Simulation summary

cubic CTe2 (space group Pa-3, no. 205); MACE-MPA-0+D3(BJ) (machine-learned potential) (remark: without LO-TO splitting); highest Γ-point phonon frequency 930 cm^-1
trigonal C2Ge2Mn3Ta (space group P3m1, no. 156); r2SCAN meta-GGA (remark: without LO-TO splitting); highest Γ-point phonon frequency 613 cm^-1
orthorhombic AlLaO3 (space group Imma, no. 74); vdW-DF3-opt1 (remark: without LO-TO splitting); highest Γ-point phonon frequency 758 cm^-1
trigonal ReS3SeSn (space group P3m1, no. 156); rVV10 (remark: without LO-TO splitting); highest Γ-point phonon frequency 354 cm^-1
orthorhombic Mo2Si4TaTi (space group Pmm2, no. 25), uniaxial strain ∥ [010]: -1.5%; DFT (PBEsol) (remark: without LO-TO splitting); highest Γ-point phonon frequency 433 cm^-1
tetragonal AlTaTiW (space group P4mm, no. 99); BEEF-vdW (remark: without LO-TO splitting); highest Γ-point phonon frequency 307 cm^-1
LaNb2Ru3 (space group P4/mmm), +2.4% biaxial strain in the (100) plane; r2SCAN meta-GGA (remark: without LO-TO splitting); highest Γ-point phonon frequency 260 cm^-1
orthorhombic ordered Mg0.75Zn0.25O (space group Pmmm, no. 47); DFT (PBEsol) (remark: without LO-TO splitting); highest Γ-point phonon frequency 565 cm^-1
orthorhombic ordered Hg0.25Cd0.75Se0.5Te0.5 (space group Amm2, no. 38); r2SCAN meta-GGA (remark: without LO-TO splitting); highest Γ-point phonon frequency 166 cm^-1
InSn (space group P4/mmm), +1% uniaxial strain along [100]; HSE06 hybrid DFT (remark: doubtful: the k-mesh, or the interpolation on it, may be too coarse; without LO-TO splitting); highest Γ-point phonon frequency 78 cm^-1
L10 PtV, uniaxial strain ∥ [001]: -1%; MEAM (force field) (remark: without LO-TO splitting); highest Γ-point phonon frequency 484 cm^-1
Sr2PtZn3 (space group R-3m); MACE-MPA-0 (machine-learned potential) (remark: without LO-TO splitting); highest Γ-point phonon frequency 131 cm^-1
monoclinic CdCu2Se3SnTe (space group Cm, no. 8), (010) plane strained biaxially by -1%; PET-OMAD-S+D3(BJ) (machine-learned potential) (remark: without LO-TO splitting); highest Γ-point phonon frequency 232 cm^-1
Al5P2As2Sb (space group R3m), at 1.5 GPa; GFN1-xTB (tight binding) (remark: without LO-TO splitting); highest Γ-point phonon frequency 472 cm^-1
cubic AuNiTe (space group F-43m, no. 216); HSE06 hybrid DFT (remark: without LO-TO splitting); highest Γ-point phonon frequency 179 cm^-1
tetragonal Ti4W (space group I4/m, no. 87); r2SCAN meta-GGA (remark: without LO-TO splitting); highest Γ-point phonon frequency 267 cm^-1
orthorhombic Al2AsIn2N2P (space group Pmm2, no. 25), (100) plane strained biaxially by +2%; HSE06 hybrid DFT (remark: without LO-TO splitting); highest Γ-point phonon frequency 524 cm^-1
tetragonal ordered ZrAl0.5In0.5 (space group I4/mmm, no. 139); MACE-MPA-0 (machine-learned potential) (remark: without LO-TO splitting); highest Γ-point phonon frequency 217 cm^-1
ZrTiSnS6 (space group P3m1), +2% uniaxial strain along [11-20]; PET-OMAD-S+D3(BJ) (machine-learned potential) (remark: without LO-TO splitting); highest Γ-point phonon frequency 367 cm^-1
CdTe, uniaxial strain ∥ [110]: +0.8%; r2SCAN meta-GGA (remark: without LO-TO splitting); highest Γ-point phonon frequency 136 cm^-1 [experiment: unstrained CdTe (F-43m): highest zone-centre phonon 141 cm⁻¹ (Raman scattering)]
orthorhombic ordered Ge1.5Si1.5C (space group Pmm2, no. 25), under 6 GPa; DFT (PBEsol) (remark: without LO-TO splitting); highest Γ-point phonon frequency 643 cm^-1
ε-NNi3, (10-10) plane strained biaxially by +1.2%; PET-OMAD-S (machine-learned potential) (remark: without LO-TO splitting); highest Γ-point phonon frequency 628 cm^-1
orthorhombic PdPtW (space group Cmcm, no. 63); DFT (PBEsol) (remark: without LO-TO splitting); highest Γ-point phonon frequency 237 cm^-1
CaIrP (space group P-6m2); DFT-LDA (remark: without LO-TO splitting); highest Γ-point phonon frequency 393 cm^-1